First-principles data

[SCAN] antifluorite Rb2Se, under 1 GPa pressure: atomic volume = 40.6 Å³/atom [lab value: Rb2Se (Fm-3m) at ambient pressure: volume = 42.97 Å³/atom (diffraction)]
[GFN1-xTB (tight binding)] fcc Pt: atomic volume = 17.3 Å³/atom [lab value: volume = 15.08 Å³/atom (diffraction)]
[PBEsol] monoclinic NiPdCo2Ge4 in No. 6, uniaxial strain ∥ [010]: +1%: atomic volume = 13.6 Å³/atom
[PBEsol] alpha-GeTe: atomic volume = 26.2 Å³/atom [lab value: GeTe (Fm-3m): volume = 26.81 Å³/atom (diffraction)]
[PBE+D4] hexagonal SiC in No. 187: atomic volume = 8.8 Å³/atom [lab value: SiC (R3m): volume = 10.35 Å³/atom (diffraction)]
[optB86b-vdW] cubic SnCuNi2 in No. 216, under 1.5 GPa pressure: atomic volume = 13.1 Å³/atom [lab value: SnCuNi2 (Fm-3m) at ambient pressure: volume = 13.05 Å³/atom (diffraction)]
[PBEsol] orthorhombic CdBeSeTe in No. 38: atomic volume = 22.2 Å³/atom
[rev-vdW-DF2] tetragonal BiPtMn in No. 131: atomic volume = 22.0 Å³/atom
[PBEsol] BeHgZn2Te4 in C2, +2.4% biaxial strain in the (001) plane: atomic volume = 28.8 Å³/atom
[PBE] orthorhombic AgNb in No. 65: atomic volume = 17.9 Å³/atom
[PBE] rhombohedral Al3Ga2N4As in No. 160: atomic volume = 13.4 Å³/atom
[MACE-MPA-0 (machine-learned potential)] Cr2Te3 in R-3: atomic volume = 25.7 Å³/atom [lab value: Cr2Te3 (P-31c): volume = 24.27 Å³/atom (diffraction)]
[PBEsol] L10 FeNi in P4/mmm, -2% uniaxial strain along [110]: atomic volume = 10.7 Å³/atom [lab value: unstrained FeNi (P4/mmm): volume = 11.49 Å³/atom (diffraction)]
[rev-vdW-DF2] Sn3SiGe4 in P-43m, +1.6% biaxial strain in the (001) plane: atomic volume = 28.0 Å³/atom
[PET-OMAD-S (machine-learned potential)] nitratine (NaNO3) in R-3c, -1.2% biaxial strain in the (0001) plane: atomic volume = 12.4 Å³/atom [lab value: unstrained NaNO3 (R-3c): volume = 12.48 Å³/atom (293 K, diffraction)]
[LAK] TiMoAl in F-43m: atomic volume = 19.6 Å³/atom